PET-OMAD-S+D3(BJ) (machine-learned potential) predicts that rutile MgF2 (P42/mnm) (-3.6% biaxial strain in the (001) plane, other dimensions held) (remark: without LO-TO splitting) has a highest zone-center phonon frequency of 581 cm⁻¹. As measured, unstrained MgF2 (rutile, P42/mnm) has a highest zone-centre phonon of 511.2 cm⁻¹ (single crystal, 300 K, Raman spectroscopy). r2SCAN predicts that tetragonal InGaAl₂N₄ (I4̄, no. 82) (at p = 5 GPa) has a mean electronic relative permittivity of 5.103. r2SCAN gives trigonal YAl₂Si₂ (P3̄m1, no. 164) (uniaxial strain ε = +2.4% along [11̄00]) a volume of 20.2 Å³ per atom. In experiments on unstrained YAl2Si2 (P-3m1), the volume is 20.06 Å³/atom (diffraction). PBEsol gives LaScTa2O8 (Cm) (+1.5% uniaxial strain along [001]) a lattice constant a of 14.90 Å, a lattice constant b of 3.887 Å, a lattice constant c of 5.570 Å, a density of 6.957 g/cm³, a mean distance to the nearest neighbour of 1.982 Å and a shortest distance from Ta to its first shell of neighbours of 1.836 Å. PET-MAD-S 1.6 (machine-learned potential) predicts that In6PAs3Sb2 (P3m1) has a volume of 30.0 Å³ per atom. PBEsol predicts that B20 MnSi (P213) (+1% biaxial strain in the (001) plane, other dimensions held) has a net magnetic moment of 0.49 μB per atom. In the lab, unstrained MnSi (B20, P213) shows a saturation moment per atom of 0.2 μB (spontaneous moment per Mn; helimagnetic in zero field). PET-OMAD-S (machine-learned potential) predicts that Ag2In2PF (P4mm) (at 10 GPa) has a volume of 16.9 Å³ per atom. r2SCAN predicts that tetragonal Hf₄N₃ (I4/mmm, no. 139) ((001) biaxial strain, ε = +0.5%) has a calculated band gap of 0.00 eV.